In experiments on B (Pnnm), the bulk modulus is 227 GPa (gamma-B, orthorhombic, single crystal, single-crystal XRD under pressure). r2SCAN meta-GGA gives boron (#58) a highest mode slope of 5.3 cm-1/GPa, a highest mode Gruneisen parameter of 1.00, a least Gruneisen parameter of modes from 50 cm-1 of 0.07 and a bulk modulus of 225 GPa.

r2SCAN meta-GGA predicts that Al18Ti2Mg3 (#227) has a highest mode slope of 7.5 cm-1/GPa, a highest mode Gruneisen parameter of 1.45, a least Gruneisen parameter of modes from 50 cm-1 of 0.4 and a bulk modulus of 87 GPa.

r2SCAN meta-GGA gives lithium trisilicate (#57) a highest mode slope of 6.3 cm-1/GPa, a highest mode Gruneisen parameter of 0.37, a least Gruneisen parameter of modes from 50 cm-1 of -4.5 and a bulk modulus of 74 GPa.

r2SCAN meta-GGA gives Ge-fresnoite (barium titanium germanate) (#100) a highest mode slope of 2.6 cm-1/GPa, a highest mode Gruneisen parameter of 0.21, a least Gruneisen parameter of modes from 50 cm-1 of -1.7 and a bulk modulus of 73 GPa.

r²SCAN+rVV10 gives ordered InSe0.75S0.25 (#186) a highest mode slope of 5.9 cm-1/GPa, a highest mode Gruneisen parameter of 0.57, a least Gruneisen parameter of modes from 50 cm-1 of 0.37 and a bulk modulus of 26 GPa.

r2SCAN meta-GGA gives GaMgF5 (#20) a highest mode slope of 6.3 cm-1/GPa, a highest mode Gruneisen parameter of 0.90, a least Gruneisen parameter of modes from 50 cm-1 of -0.26 and a bulk modulus of 88 GPa.

r2SCAN meta-GGA gives Cu2SrO3 (#65) a highest mode slope of 4.0 cm-1/GPa, a highest mode Gruneisen parameter of 0.59, a least Gruneisen parameter of modes from 50 cm-1 of -0.5 and a bulk modulus of 90 GPa.

r2SCAN meta-GGA predicts that AgBaSeF (#129) has a highest mode slope of 5.8 cm-1/GPa, a highest mode Gruneisen parameter of 1.12, a least Gruneisen parameter of modes from 50 cm-1 of 1.0 and a bulk modulus of 52 GPa.